| Formula | Space group | System | Method | Net magnetic moment [μB/atom] | measured |
|---|---|---|---|---|---|
| Heusler Co2MnSi | Fm-3m | +6.75% shear strain between [110] and [001] | DFT (PBE) | 1.25 | unstrained Co2MnSi (Heusler L2_1, Fm-3m): saturation moment per atom = 1.25 μB (low temperature magnetometry) |
| CsCl-type HgMn | - | - | DFT (PBEsol) | 0.00 | - |
| hexagonal V2S3Se | P-6m2 | (0001) biaxial strain, ε = -1.5% | r2SCAN+rVV10 | 0.31 | - |
| monoclinic Na3NiP2O8 | C2/c | - | DFT (r2SCAN) | 0.07 | - |